First-principles data

Formula & Symmetry & Case & Method & Result & experiment \\
\hline
hexagonal ScMoN$_2$ & P6$_3$/mmc, No. 194 & - & r²SCAN & ρ$_{calc}$ 6.71 g/cm^3; cohesive energy (E$_{coh}$) 6.04 eV per atom; D(E$_F$) 0.76 per eV per atom & - \\
rhombohedral Li$_4$YbAs$_2$ & R$\bar{3}$m, No. 166 & - & r²SCAN & E$_{form}$ -0.97 eV per atom & - \\
tetragonal LiZnPS$_4$ (lithium zinc thiophosphate) & P$\bar{4}$2$_1$m, No. 113 & - & r2SCAN+rVV10 & E$_{form}$ -0.76 eV per atom & - \\
rhombohedral LuOF (lutetium oxyfluoride) & R$\bar{3}$m, No. 166 & - & r²SCAN & volume 12.4 Å3/atom & - \\
tetragonal ordered ScIn$_{0.75}$Ga$_{0.25}$ & I4/mmm, No. 139 & - & GGA-PBE & volume 21.8 Å3/atom & - \\
cubic ReSeS (rhenium sulfide selenide) & F$\bar{4}$3m, No. 216 & - & r2SCAN+rVV10 & ρ$_{calc}$ 8.80 g/cm^3; formation energy with respect to competing phases -6 meV/atom; cohesive energy (E$_{coh}$) 5.17 eV per atom & - \\
pyrochlore Tl$_2$Mn$_2$O$_7$ & - & - & r2SCAN+U fit to orders & spin-wave bandwidth (total-energy mapping method) 49 meV; Curie-Weiss temperature from energy mapping 211 K; spin-wave stiffness constant from a fit to the energies of magnetic configurations 75 meV Å² & Curie-Weiss temperature 175 K \\
hexagonal Nb$_5$N$_6$ & P6$_3$/mcm, No. 193 & - & r²SCAN & bulk modulus B$_0$ 288 GPa & - \\
triclinic GdBO$_3$ (gadolinium borate) & P$\bar{1}$, No. 2 & - & r²SCAN & shear modulus μ 54 GPa; tensile modulus 138 GPa & - \\
tetragonal Ac$_2$MgZn$_3$Ge$_4$ & P$\bar{4}$m2, No. 115 & - & r2SCAN+rVV10 & volume 21.4 Å3/atom & - \\
LaIr3Be2 & P6/mmm & no spin & r²SCAN & ρ$_{calc}$ 13.49 g/cm^3; cohesive energy (E$_{coh}$) 6.18 eV per atom; D(E$_F$) 0.491 per eV per atom & - \\
tetragonal ZnGa$_2$SiP$_4$ & I$\bar{4}$2m, No. 121 & - & HSE & calculated smallest direct band-gap energy E$_g$,dir 2.14 eV & - \\
hexagonal SiO$_2$ (silicon dioxide) & P6$_1$, No. 169 & - & GGA-PBE & net magnetization 0.00 Bohr magnetons per atom & - \\
orthorhombic PbLaO$_2$Cl & Cmcm, No. 63 & - & G0W0 from r2SCAN (with r2SCAN's spin-orbit coupling added) & calculated spin-orbit-corrected G0W0 minimum direct gap 5.14 eV; calculated G0W0+SOC direct–fundamental gap difference 0.67 eV & - \\
SrMgP2Se6 & P-31c & - & HSEsol & calculated smallest direct band-gap energy E$_g$,dir 3.20 eV; ρ$_{calc}$ 4.03 g/cm^3 & - \\
tetragonal BeSiO$_2$F$_2$ & P$\bar{4}$2$_1$m, No. 113 & - & rev-vdW-DF2 & ρ$_{calc}$ 2.79 g/cm^3; formation energy with respect to competing phases 154 meV/atom & - \\
Ba2MnUO6 & Fm-3m & - & r2SCAN+U & volume 15.3 Å3/atom & - \\
TiBe12 & I4/mmm & - & GGA-PBE & E$_{form}$ -0.14 eV per atom & - \\
CsZn2Sb2 & I4/mmm & - & r2SCAN+rVV10 & net magnetization 0.00 Bohr magnetons per atom & - \\
rhombohedral LuMgRh$_4$Bi$_2$ & R$\bar{3}$m, No. 166 & - & r²SCAN & calculated VBM–CBM gap 0.00 eV & - \\
tetragonal Gd$_2$MgPd$_2$ & P4/mbm, No. 127 & - & r²SCAN & bulk modulus B$_0$ 77 GPa & - \\
triclinic Ni(UO$_2$)$_2$(PO$_4$)$_2$·12H$_2$O & P$\bar{1}$, No. 2 & - & r2SCAN+rVV10 & ρ$_{calc}$ 3.25 g/cm^3; formation energy with respect to competing phases -19 meV/atom; cohesive energy (E$_{coh}$) 4.41 eV per atom & - \\
Be2NF & Pmmn & - & r2SCAN+rVV10 & E$_{form}$ -1.99 eV per atom & - \\
rhombohedral Tl$_3$SbTe$_3$ & R3m, No. 160 & - & r2SCAN+rVV10 & volume 35.4 Å3/atom & - \\
tetragonal CsBrF & I4/mmm, No. 139 & - & r²SCAN & ρ$_{calc}$ 4.16 g/cm^3; formation energy with respect to competing phases -18 meV/atom; cohesive energy (E$_{coh}$) 2.93 eV per atom & - \\
orthorhombic NaMnC$_4$Sb & Cmcm, No. 63 & - & r2SCAN+rVV10 & highest magnetic moment on any atom 4.17 μ_B; volume magnetization μ$_{0M}$ 0.00 T; absolute DOS spin polarization at E$_F$ 0.0 %; energy advantage of parallel spin alignment over the best alternative arrangement -246 meV per magnetic atom & - \\
orthorhombic LaNd$_2$Ta$_3$O$_{12}$ & Cmc2$_1$, No. 36 & - & r2SCAN+rVV10 & ρ$_{calc}$ 8.06 g/cm^3; formation energy with respect to competing phases 31 meV/atom & - \\
triclinic NaMn$_2$O$_3$(OH) & P$\bar{1}$, No. 2 & - & r2SCAN+U+rVV10 & highest magnetic moment on any atom 3.30 μ_B; volume magnetization μ$_{0M}$ 0.00 T; energy advantage of parallel spin alignment over the best alternative arrangement -42 meV per magnetic atom & - \\
GdWRu2 & Fm-3m & - & r²SCAN & E$_{form}$ 0.14 eV per atom & - \\
rhombohedral CaSn$_2$As$_2$ & R$\bar{3}$m, No. 166 & - & r2SCAN+rVV10 & E$_{form}$ -0.63 eV per atom & - \\
rhombohedral Mn$_2$Ni$_4$GaSi & R$\bar{3}$m, No. 166 & - & r²SCAN & net magnetization 1.11 Bohr magnetons per atom & - \\
tetragonal Ce$_4$O$_4$Br$_3$ & I4/mmm, No. 139 & - & r2SCAN+rVV10 & ρ$_{calc}$ 6.27 g/cm^3; cohesive energy (E$_{coh}$) 6.16 eV per atom & - \\